Calculations on α-quartz SiO2 (0001) (7.4 Å film) with HSE06@PBE yield a theoretical smallest valence-to-conduction band gap at the same k-point of 5.359 eV. When bulk SiO2 (P42/mnm) is measured, the optical gap is 8.75 eV (single crystal, 290 K, optical absorption threshold).